First-principles data

fluorite-type tin dioxide was studied in hybrid DFT (HSE06), where its volume equals 10.7 Å³ per atom. As measured, SnO2 (P42/mnm) has a volume of 11.92 Å³/atom (diffraction).

Within DFT (r2SCAN), Mg3Zn2O5 (R-3m) is found to have a lattice constant a of 2.994 Å, a lattice constant c of 36.53 Å, a density of 4.984 g/cm³, a mean distance to the nearest neighbour of 2.104 Å, a shortest distance from O to its first shell of neighbours of 2.093 Å and a longest distance from O to its first shell of neighbours of 2.139 Å.

Within HSE06+D3(BJ), ZnAsS3 (C2/m) (lattice parameters set to ZnPS3 values) is found to have a lowest optical phonon at the zone centre (negative if imaginary) of 58.17 cm⁻¹.

Within DFT (r2SCAN), Mg2Ga3 (R-3m) (remark: without LO-TO splitting) is found to have a highest zone-center phonon of 276 cm⁻¹.

Within vdW-DF3-opt2, YSc3In2N6 (P2/m) is found to have a volume of 12.4 Å³ per atom.

ScSn2TaO6 (Amm2) was studied in sX-LDA, where its calculated smallest direct gap equals 3.045 eV.

SrGeS2 (R-3m) was studied in DSH, where its calculated smallest direct gap equals 2.457 eV.

MgCdSnS3 (P3m1) (+1% isotropic strain within the (11-20) plane) was studied in hybrid DFT (HSE06), where its lowest optical phonon at the zone centre (negative if imaginary) equals 48.15 cm⁻¹.

HfNbCu2Si4 (P4mm) was studied in DFT (r2SCAN), where its volume equals 14.5 Å³ per atom.

Within hybrid DFT (HSE06), BaLa2Pt (R3m) (lattice parameters set to BaLa2Co values) is found to have a calculated band gap of 0.00 eV.

Cs2SrGe2Se2S2 (C2/m) (on the lattice of Cs2SrSn2Se2S2) was studied in DFT-PBEsol, where its lowest optical phonon at the zone centre (negative if imaginary) equals 26.03 cm⁻¹.

Y4Ti4Si3Ge (I4mm) was studied in DFT-PBEsol, where its lattice constant a equals 5.653 Å, its lattice constant c equals 15.06 Å, its density equals 4.858 g/cm³ and its mean distance to the nearest neighbour equals 2.765 Å.

Ta2Ru3 (I4/mmm) was studied in DFT-PBEsol, where its volume equals 15.4 Å³ per atom.

Bi3SbS4O4 (Amm2) was studied in DFT-PBEsol, where its formation energy equals -0.84 eV per atom.

Within N12, TiRuAl2 (Fm-3m) (lattice parameters set to TiAgAl2 values) is found to have a magnetic moment of 0.00 μB per atom.

Within DFT (LDA), NaGaGeS4 (I-4) is found to have a volume of 22.7 Å³ per atom.

BaPdInGa (R3m) was studied in r²SCAN+SOC, where its calculated band gap equals 0.00 eV.

Within BEEF-vdW, RuIr7 (Fm-3m) is found to have a bulk modulus of 326 GPa.

Within PBEsol+U, MgFeF6 (R-3) (remark: doubtful: the average over energy may be far from the value at the Fermi level itself, and can even change the other way) is found to have a density of states within about 0.2 eV of the Fermi level of 0.626 states/eV per atom.

TaMoCo4 (F-43m) was studied in r²SCAN+rVV10 (remark: doubtful: a missing or small moment may come from starting with too little spin, or none), where its density of states within about 0.2 eV of the Fermi level equals 1.617 states/eV per atom.

Within DFT (LDA), Li5InO4 (C2/m) is found to have a volume of 10.1 Å³ per atom.

Within DFT (r2SCAN), BaY2ZnSe5 (I4/mcm) is found to have a formation energy of -1.89 eV per atom.

WTiSi2C4 (P3m1) was studied in DFT (r2SCAN), where its volume equals 11.7 Å³ per atom.

Within WC, wurtzite magnesium telluride (+1.5% isotropic strain within the (0001) plane) is found to have a lowest optical phonon at the zone centre (negative if imaginary) of 37.71 cm⁻¹.